First-principles data

rigid-ion Morse (force field) predicts that TiO₂ (Pna2₁) has a mean atomic volume of 23.3 Å3/atom. Experiment gives TiO2 (P42/mnm) a volume of 10.41 Å³/atom (diffraction).